Within DFT-r2SCAN, ordered Sn₀.₂₅Si₀.₂₅Ge₀.₅ (space group P3m1) (-1.2% uniaxial strain along [11-20]) is found to have a volume per atom of 25 Å3/atom.
Within PW91, corundum-type In2O3 (space group R-3c) is found to have a volume per atom of 13 Å3/atom. Experimentally, it has a volume of 12.61 Å³/atom (diffraction).
Within DFT-PBEsol, ordered W₀.₅Mo₀.₅N (space group P3m1) (at 6 GPa) is found to have a lattice parameter a of 2.818 Å, a c-axis length of 11.36 Å, a D_calc of 13.09 g/cc, a mean nearest-neighbor separation of 2.136 Å, a shortest W–neighbor distance in the first coordination shell of 2.112 Å and a largest W–ligand distance in the first coordination shell of 2.215 Å.
Within WC, CoZn (space group P6̄m2) is found to have a DOS within ~0.2 eV of EF of 1.136 states/eV per atom, a mean Fermi speed of 2.602 10⁵ m/s, a spin polarisation of the electronic states near the Fermi level of -59.73 % and a largest on-site spin moment of 1.319 Bohr magnetons.